Calculated properties

Task: estimate the PET-MAD-S 1.6+D3(BJ) (machine-learned potential) result for SrMgF₄ (space group I4₁/a, no. 88).
Answer: formation energy -4.03 eV/atom

Q: What does BEEF-vdW give for Ca2MgTe2S (space group Immm)?
A: The lowest optical phonon at the zone centre (negative if imaginary) is -161.8 cm⁻¹.

Q: What does LDA give for BaYAgTe₃ (space group Cmcm, no. 63)?
A: The volume is 29.9 Å³/atom.
When BaYAgTe3 (Cmcm) is measured, the volume is 31.42 Å³/atom (diffraction).

Q: What does BEEF-vdW give for NiTe₂ (space group Pnnm, no. 58)?
A: The volume is 23.6 Å³/atom.
Experiment gives NiTe2 (P-3m1) a volume of 22.94 Å³/atom (diffraction).

Q: What does PBEsol give for Ag₂Ga₂GeO₆ (space group C2/m, no. 12) (at a pressure of 12 GPa) (remark: without LO-TO splitting)?
A: The highest zone-center phonon is 651 cm-1.

Q: What does rMS-RPBEl give for Ir₂CrGaO₈ (space group Immm, no. 71) (remark: doubtful: it includes the strain energy of another functional's geometry)?
A: The energy of mixing from IrGaO4 and IrCrO4 in the Cmmm structure is -4.053 meV/atom.

Q: What does SevenNet-l3i5 (machine-learned potential) give for WMo₅C₆ (space group P6̄m2, no. 187)?
A: The formation energy is -0.19 eV/atom.

Task: estimate the WC result for NaAlS₂ (space group P4̄m2, no. 115).
Answer: theoretical smallest direct gap 2.553 eV

Q: What does HSE06 give for Cd₃Zn₂Se₂Te₃ (space group R3m, no. 160)?
A: The theoretical smallest direct gap is 1.211 eV.

Q: What does r2SCAN give for InGa2As3 (space group I-4m2) (remark: doubtful: two programs disagree under PBEsol)?
A: The density is 5.393 g/cm³.

Q: What does PBEsol give for YScCu (space group I4mm, no. 107)?
A: The density of states within about 0.2 eV of the Fermi level is 1.434 states/eV per atom, the mean Fermi velocity is 1.760 10⁵ m/s, the shear modulus (Hill average) is 31.36 GPa, the Young's modulus (Hill average) is 81.02 GPa, the elastic constant C11 is 98.63 GPa and the elastic constant C12 is 50.54 GPa.

Task: estimate the HSE06+BSE result for MgOF (space group C2/m).
Answer: binding energy of the lowest direct exciton 3.197 eV, energy of the lowest bright exciton 5.124 eV and refractive index at 589 nm with excitons 1.619

Q: What does PET-OMat-S (machine-learned potential) give for ScAgTe₂ (space group P3̄m1, no. 164)?
A: The formation energy is -0.78 eV/atom.

Task: estimate the r2SCAN result for MgSi₂ (space group R3̄m, no. 166).
Answer: density of states within about 0.2 eV of the Fermi level 0.244 states/eV per atom, mean Fermi velocity 7.672 10⁵ m/s, shear modulus (Hill average) 41.55 GPa, Young's modulus (Hill average) 104.2 GPa, elastic constant C11 156.2 GPa and elastic constant C12 44.42 GPa

Q: What does DD-RSH-CAM give for Al₂BP₃ (space group I4̄m2, no. 119) (+2.25% shear deformation between [110] and [001])?
A: The theoretical band gap is 1.68 eV.

Q: What does rev-vdW-DF2 give for CuInTe₂ (space group R3m, no. 160) (remark: doubtful: it includes the strain energy of another functional's geometry)?
A: The energy relative to the I-42d structure is 36.05 meV/atom.